First-principles data

According to HSE06, GaScS$_3$ (Cc, No. 9) has a calculated VBM–CBM gap of 3.07 eV.
According to HSE06, BiScGe2Te6 (R3) has a calculated VBM–CBM gap of 1.70 eV.
According to HSE06, lithium lutetium fluoride (P$\bar{4}$2c, No. 112) has a calculated VBM–CBM gap of 9.66 eV. When LiLuF4 (scheelite, I41/a) is measured, the band gap is 11.0 eV.
According to HSE06, Zn$_4$CdO$_5$ (P$\bar{4}$m2, No. 115) has a calculated VBM–CBM gap of 1.70 eV.
According to HSE06, wurtzite cadmium oxide has a calculated VBM–CBM gap of 1.11 eV. Experimentally, CdO (Fm-3m) has an optical gap of 2.29 eV (polycrystal, direct, Burstein-shifted, electron concentration 0.9 to 1.6e20 cm-3, photocurrent quantum yield spectra).
At the HSE06 level, Sc$_2$B$_4$O$_9$ (C2, No. 5) shows a calculated VBM–CBM gap of 6.02 eV.
According to HSE06, HfBi$_2$O$_4$S (P4/mmm, No. 123) has a calculated VBM–CBM gap of 1.61 eV.
At the HSE06 level, BiSiTe$_3$ (R$\bar{3}$, No. 148) shows a calculated VBM–CBM gap of 1.24 eV. Experiment gives it a band gap of 0.25 eV (infrared absorption edge).
At the an optimally tuned hybrid with spin-orbit coupling level, mercuric iodate (P2$_1$, No. 4) shows a calculated VBM–CBM gap of 4.75 eV.
According to HSE06, Zr$_2$HfN$_4$ (C2/m, No. 12) has a calculated VBM–CBM gap of 0.74 eV.
According to r2SCAN, SnSi$_5$ (P$\bar{3}$m1, No. 164) has a calculated VBM–CBM gap of 0.10 eV.
At the r2SCAN level, AlGaO$_3$ (I$\bar{4}$m2, No. 119) shows a calculated VBM–CBM gap of 3.72 eV. In experiments on AlGaO3 (alloy, R-3c), the band gap is 6.45 eV (film, XPS energy-loss onset).